Simulation summary

compound & space group & system & method & result & measured \\
\hline
GeSiCSn & #160 & substitutional Sb on the Ge site (SbGe) (3-fold site), on 1 of 8 sublattice sites & PBE & cell parameter a 3.787 angstrom; c 37.87 angstrom; average bond length at the dopant site (3 nearest neighbors) 2.553 angstrom; atomic volume change ΔΩ/Ω$_{0}$ 3.006 % & - \\
hexagonal trilithium antimonide & #194 & - & PBE0@PBE & calculated direct gap E$_{g}$,dir 3.079 eV & Li3Sb (Fm-3m): smallest direct gap 3.1 eV (film, optical) \\